{"compound": "θ-aluminium oxide(001) slab", "system": "film thickness 10.9 Å", "method": "r²SCAN+D4", "calculated smallest direct gap [eV]": 3.518, "experimental value": "bulk Al2O3 (R-3c): band gap 9.6 eV (XPS valence edge plus core-level electron energy loss onset)"}
{"compound": "SiO₂ (silicon dioxide)", "space_group": "P2₁", "method": "HSE06@PBE", "calculated smallest direct gap [eV]": 7.445, "experimental value": "SiO2 (P42/mnm): optical gap 8.75 eV (single crystal, 290 K, optical absorption threshold)"}
{"compound": "LiNbO3-type lithium tantalate", "method": "r²SCAN+D3(BJ)", "calculated smallest direct gap [eV]": 4.422, "experimental value": "smallest direct gap 4.9 eV (298 K)"}
{"compound": "Ag₃PS₄ (silver tetrathiophosphate)", "space_group": "Pmn2₁", "system": "(100) slab, film thickness 15.1 Å", "method": "PBE0@PBE", "calculated smallest direct gap [eV]": 3.455, "experimental value": "bulk Ag3PS4 (Pmn21): band gap 2.43 eV (powder, diffuse reflectance)"}
{"compound": "alpha-cristobalite germanium oxide(001) slab", "system": "film thickness 9.1 Å", "method": "DFT (r2SCAN)", "calculated smallest direct gap [eV]": 2.569, "experimental value": "bulk GeO2 (rutile, P42/mnm): band gap 4.68 eV"}
{"compound": "clinoenstatite-type magnesium metagermanate", "method": "HSE06@PBE", "calculated smallest direct gap [eV]": 4.312, "experimental value": "MgGeO3 (Pbca): optical gap 5.68 eV (polycrystal, 295 K, diffuse reflectance)"}
{"compound": "Cd₂S₂SeZn(010) slab", "space_group": "Imm2", "system": "film thickness 6.2 Å", "method": "HSE06@PBE", "calculated smallest direct gap [eV]": 2.389}
{"compound": "SnSiO4", "space_group": "I-4", "system": "(100) surface, 13.1 Å film", "method": "DFT (LDA)", "calculated smallest direct gap [eV]": 2.249}